DFT results

At the r2SCAN level, Sm3Hg5In (P63/mcm) shows a formation energy of -0.56 eV per atom.
According to G₀W₀@r2SCAN, Ge2Cl3F (P-1) has a computed G₀W₀ gap of 5.48 eV.
According to r2SCAN, L10 CoPt (P4/mmm) has a formation energy of -0.14 eV per atom.
At the a learned potential (on structures that it relaxed and DFT didn't) level, Ti7SiN8 (Fm-3m) (ion: H, by: interstitial, directions: 1) shows a MLFF-predicted migration energy Em of H_i along the easiest route of 1.06 eV.
At the r2SCAN level, CaBi6O4(PO4)4 (P-1) shows a mass density of 6.89 g/cm³, an E_hull (compound itself excluded from the hull) of -26 meV atom⁻¹ and a crystal binding energy relative to isolated atoms of 4.88 eV per atom.
At the the study of a defect (r2SCAN+rVV10, against HSE06's band edges) level, C in an interstitial position in Bi2GeS4 (R-3m) shows a mid-gap defect formation energy in the most favourable chemical-potential limit of 1.31 eV and a midgap interstitial formation energy E_form relative to the elemental phase of 1.31 eV.
According to r2SCAN, the (11-20) surface of Pb2GeTe3 (P3m1) (remark: on (11−20), next to Ge and Te) has an Ea(H2(g) dissociative adsorption, r2SCAN) of 1.174 eV, a r2SCAN final-state (FS) energy of H2 split into neighbouring adsorbates of 0.91 eV and a DFT-r2SCAN transition-state energy for bond cleavage in H2 of 1.17 eV.
According to r2SCAN, La2Mn3ZnGe4 (P42/mcm) has an average energy of a set of vacancies of 1.39 eV.
According to DD-r2SCANH with spin-orbit coupling, TlTaWO6 (Ima2) has a bandgap difference (lowest direct − fundamental, DD-r2SCANH) of 0.03 eV.
According to HSE06 with spin-orbit coupling, Cu2GaAlTe4 (I-4) has a computed band gap Eg of 1.36 eV. In experiments on Cu2GaAlTe4 (alloy, I-42d), the band gap is 1.42 eV (nanostructure).
According to r2SCAN, L21 CeCu2In has a modulus of rigidity of 38 GPa and a Young's modulus E of 98 GPa.
According to r2SCAN, Ti3SbN (Pm-3m) has a volume of 14.8 Å^3/atom.
According to r2SCAN, Mg4Zn11BeS16 (I-42m) has a volume of 19.9 Å^3/atom.
At the r2SCAN level, the (110) surface of CsCl-type ScCu shows a ΔE_ads of undissociated NH3 at the r²SCAN level of -1.01 eV.
At the r2SCAN level, the (010) surface of monoclinic ZnMoO4 shows an ionization energy of 7.42 eV.
At the r2SCAN level, NiPt7N16 (R-3) shows a modulus of rigidity of 200 GPa and a Young's modulus E of 493 GPa.